NaCa2Fe2O5 [C2] by r2SCAN+U -> density 4.18 g/cm³
LaGa2 [I41/amd] by r²SCAN -> formation energy -0.80 eV/atom; vs expt.: LaGa2 (P6/mmm): formation enthalpy -207 kJ/mol, or -0.7151 eV/atom (298.15 K, liquid gallium solution calorimetry)